crystal  symmetry  case  functional  result  measured
TlNbO3  R3m  -  HSE06 hybrid DFT  lattice constant a 5.797 Å; lattice constant c 7.167 Å; density 8.248 g/cm³; mean distance to the nearest neighbour 2.040 Å  -
fergusonite LuNbO4  C2/c  -  HSE06 hybrid DFT  lattice constant a 6.984 Å; lattice constant b 10.86 Å; lattice constant c 5.040 Å; density 7.729 g/cm³; mean distance to the nearest neighbour 1.937 Å; β of the conventional cell 131.7 °  a = 6.981, b = 10.827, c = 5.041 Å (single crystal, single-crystal X-ray diffraction, on the paper's own axes)
LaScO3  R-3  -  r2SCAN meta-GGA  lattice constant a 5.691 Å; lattice constant c 15.36 Å; density 5.362 g/cm³; mean distance to the nearest neighbour 2.149 Å; mean distance from Sc to its 6 nearest neighbours 2.142 Å  LaScO3 (perovskite, Pnma): density 5.786 g/cm³ (from unit-cell volume)
Zr3Ti6CN2  C2/m  -  r2SCAN meta-GGA  lattice constant a 7.710 Å; lattice constant b 8.572 Å; lattice constant c 5.600 Å; density 5.406 g/cm³; mean distance to the nearest neighbour 2.127 Å; β of the conventional cell 94.11 °  -
Ba2PdSe  R-3m  -  r2SCAN meta-GGA  lattice constant a 4.635 Å; lattice constant c 23.01 Å; density 5.354 g/cm³; mean distance to the nearest neighbour 3.286 Å  -
Ca2MnO3  Immm  -  HSE06 hybrid DFT  lattice constant a 3.295 Å; lattice constant b 4.710 Å; lattice constant c 9.873 Å; density 3.969 g/cm³; mean distance to the nearest neighbour 2.291 Å  -
C  R-3m  -  r²SCAN+rVV10  lattice constant a 2.455 Å; lattice constant c 20.50 Å; density 2.236 g/cm³; mean distance to the nearest neighbour 1.418 Å; shortest distance from C to its first shell of neighbours 1.418 Å; longest distance from C to its first shell of neighbours 1.418 Å  C (pyrolytic carbon): density 2.21 g/cm³
CuGaC4N4  P-43m  uniaxially strained by +1.5% along [111]  r2SCAN meta-GGA  lattice constant a 5.813 Å; density 2.007 g/cm³; mean distance to the nearest neighbour 1.311 Å; shortest distance from Cu to its first shell of neighbours 1.924 Å; longest distance from Cu to its first shell of neighbours 1.929 Å; mean transverse strain -0.704 %  unstrained CuGaC4N4 (P-43m): a = 5.729 Å (X-ray powder diffraction)
Nb3Pd  Pm-3n  -  r2SCAN meta-GGA  lattice constant a 5.175 Å; density 9.232 g/cm³; mean distance to the nearest neighbour 2.664 Å; shortest distance from Pd to another atom 2.893 Å  -
Li2HOCl  P4mm  -  r²SCAN+D3(BJ)  lattice constant a 3.873 Å; density 1.989 g/cm³; mean distance to the nearest neighbour 1.667 Å  -
HfNiP  P-6m2  -1.2% equibiaxial strain in (0001)  r2SCAN meta-GGA  lattice constant a 3.677 Å; lattice constant c 3.626 Å; density 10.49 g/cm³; mean distance to the nearest neighbour 2.346 Å; shortest distance from P to its first shell of neighbours 2.123 Å; longest distance from P to its first shell of neighbours 2.123 Å  -
MgZn4Se5  I-4  -  r2SCAN meta-GGA  lattice constant a 9.045 Å; lattice constant c 5.726 Å; density 4.826 g/cm³; mean distance to the nearest neighbour 2.466 Å; mean distance from Se to its 4 nearest neighbours 2.479 Å  -
ordered In0.25Ga0.75Sb  Pm  -  r2SCAN meta-GGA  lattice constant a 7.252 Å; lattice constant b 4.395 Å; lattice constant c 7.626 Å; density 5.541 g/cm³; mean distance to the nearest neighbour 2.674 Å; β of the conventional cell 90.01 °  -
Mg6IrRh2Cu3  C2/m  pressurized to 3 GPa  r2SCAN meta-GGA  lattice constant a 8.678 Å; lattice constant b 6.139 Å; lattice constant c 6.782 Å; density 7.036 g/cm³; mean distance to the nearest neighbour 2.650 Å; shortest distance from Mg to its first shell of neighbours 2.647 Å  -
Ga5AlP3As3  P3m1  -  r2SCAN meta-GGA  lattice constant a 3.934 Å; lattice constant c 19.27 Å; density 4.458 g/cm³; mean distance to the nearest neighbour 2.394 Å  -
InSbTe3  R3m  -  r²SCAN+D3(BJ)  lattice constant a 4.275 Å; lattice constant c 30.41 Å; density 6.411 g/cm³; mean distance to the nearest neighbour 2.970 Å; shortest distance from In to its first shell of neighbours 2.885 Å; longest distance from In to its first shell of neighbours 3.118 Å  -